Calculated properties

We ran DFT (PBEsol) on NbWCN (Pmm2) (+2.25% shear strain between [010] and [001]) and found that its density of states within about 0.2 eV of the Fermi level is 0.118 states/eV per atom.
When ilmenite silver metaantimonate (R-3) is calculated with LAK (remark: doubtful), the hole mass (harmonic mean over directions) is 1.953 m_e.
We ran CHGNet 0.3.0 (machine-learned potential) on Li2BiNbSe6 (P4/m) (at 0.5 GPa) and found that its volume is 27 Å³ per atom.
We ran DFT (PBEsol) on InScAl2N4 (P-42m) and found that its density is 4.486 g/cm³, its mean distance to the nearest neighbour is 1.967 Å, its lattice constant a is 4.588 Å, its lattice constant c is 4.744 Å and its mean distance from the Sc site to its 4 nearest neighbours is 2.072 Å.
We ran DFT (PBEsol) on rock-salt carborundum (Fm-3m) (remark: doubtful: it includes the strain energy of another functional's geometry) and found that its formation energy is 0.4 eV per atom. Experimentally, SiC (β, cubic, F-43m) has a formation enthalpy of -65.3 kJ/mol (298 K).
We ran DFT (PBE) on 6R-CaGe2 (R-3m) and found that its volume is 24 Å³ per atom.
When NbWO4 (Cmmm) is calculated with PET-OMAD-S (machine-learned potential), the volume is 11 Å³ per atom.
We ran DFT (PBE) on a two-dimensional structure of GeSb2STe3 and found that its mean electron effective mass is 0.10 electron masses.
When Ta4CN2 (I4/mmm) is calculated with PW91 (remark: doubtful: it includes the strain energy of another functional's geometry), the formation energy is -0.8 eV per atom.
We ran PET-OMat-S (machine-learned potential) on nickelous oxide (R-3m) and found that its bulk modulus is 178 GPa. As measured, it has a bulk modulus of 173.7 GPa (298 K, Voigt-Reuss-Hill average of measured pseudocubic elastic constants).
We ran PET-OMat-S (machine-learned potential) on ordered Mg0.5Zn0.5O (Pmn21) (+3% uniaxial strain along [010]) and found that its volume is 13 Å³ per atom.
When bismuth sesquioxide (P-3m1) is calculated with HSE06@PBE, the calculated band gap is 2.1 eV. In the lab, Bi2O3 (phase not stated) shows a band gap of 2.8 eV (n-type).
When ordered W0.25Mo0.75S2 (P-6m2) is calculated with PET-OMat-S+D3(BJ) (machine-learned potential), the bulk modulus is 60 GPa.
We ran DFT (PBE) on LiMg2 (P63/mmc) (-1% uniaxial strain along [0001]) and found that its volume is 22 Å³ per atom.
When CsKClI (R3m) (+1.12% shear strain between [1-100] and [0001]) is calculated with DFT (PBE), the energy relative to the unstrained cell is 0.143 meV/atom and the shear stress is 0.092 GPa.
We ran MACE-MPA-0 (machine-learned potential) on CdIn2SnO6 (P-6m2) and found that its volume is 14 Å³ per atom.
We ran DFT (PBEsol) on CsGeBr2I (Amm2) and found that its calculated smallest direct gap is 0.447 eV.
We ran DFT (PBEsol) on PtNi4CuAl6 (Pm) (+1% uniaxial strain along [010]) and found that its lattice constant a is 6.489 Å, its lattice constant b is 2.950 Å, its lattice constant c is 8.196 Å, its density is 7.324 g/cm³, its mean distance to the nearest neighbour is 2.490 Å and its shortest distance from Ni to its first shell of neighbours is 2.452 Å.
We ran AM05 on Sn2RuTaO6 (Pmm2) and found that its formation energy is -1.6 eV per atom.
We ran r2SCAN+D3(BJ) on W2SSe3 (P3m1) (+1.5% uniaxial strain along [1-100], other dimensions held) and found that its mean distance to the nearest neighbour is 2.490 Å, its shortest distance from W to its first shell of neighbours is 2.421 Å and its longest distance from W to its first shell of neighbours is 2.541 Å.
We ran DFT (PBEsol) on stannite Cu2ZnGeS4 (I-42m) (on the lattice of Cu2ZnSnS4) and found that its mean distance to the nearest neighbour is 2.319 Å and its mean distance from the Ge site to its 4 nearest neighbours is 2.307 Å.
We ran DFT (PBE) on SnGeSi4O12 (C2) (+2% biaxial strain in the (001) plane, other dimensions held) and found that its calculated smallest direct gap is 3.662 eV.
We ran DFT (PBE) on FeNbAs2Cl2 (P-6m2) (+1% biaxial strain in the (0001) plane) and found that its density of states within about 0.2 eV of the Fermi level is 0.578 states/eV per atom, its spin polarisation near the Fermi level is 24.67 % and its largest spin moment on one atom is 0.417 μB.
We ran SevenNet-l3i5 (machine-learned potential) on Fe2AuGa (Fm-3m) and found that its volume is 14 Å³ per atom.
We ran r2SCAN meta-GGA on Sr2ZrRuO6 (P4/mmm) (remark: not the ground state) and found that its lattice constant a is 4.055 Å, its lattice constant c is 8.088 Å, its density is 5.786 g/cm³ and its mean distance to the nearest neighbour is 2.163 Å.
When Tl2LiSbI6 (Fm-3m) (on the lattice of Cs2LiSbI6) is calculated with DFT (PBEsol), the mean electron effective mass is 0.35 electron masses.
When a two-dimensional structure of ordered In0.5Ga0.5S is calculated with DFT (PBE) (remark: doubtful), the electron affinity is 4.7 eV.
When Zr2InS3 (P-3m1) (at 1 GPa) is calculated with revPBE, the calculated band gap is 0.0 eV.
When Rb4CrPtF12 (R-3m) is calculated with DFT (PBEsol), the largest spin moment on one atom is 2.047 μB.
We ran DFT (PBE) on Hf5N5O2 (C2/m) (+0.8% biaxial strain in the (001) plane) and found that its density of states within about 0.4 eV of the Fermi level is 0.113 states/eV per atom, its energy relative to the unstrained cell is 2.395 meV/atom and its mean in-plane stress, positive in tension is 4.155 GPa.
When Sr2HfTiO6 (Amm2) (-2% biaxial strain in the (001) plane) is calculated with DFT (PBEsol), the volume is 13 Å³ per atom.
When SnGe (Imm2) (+1.2% uniaxial strain along [010]) is calculated with r2SCAN meta-GGA, the volume is 29 Å³ per atom.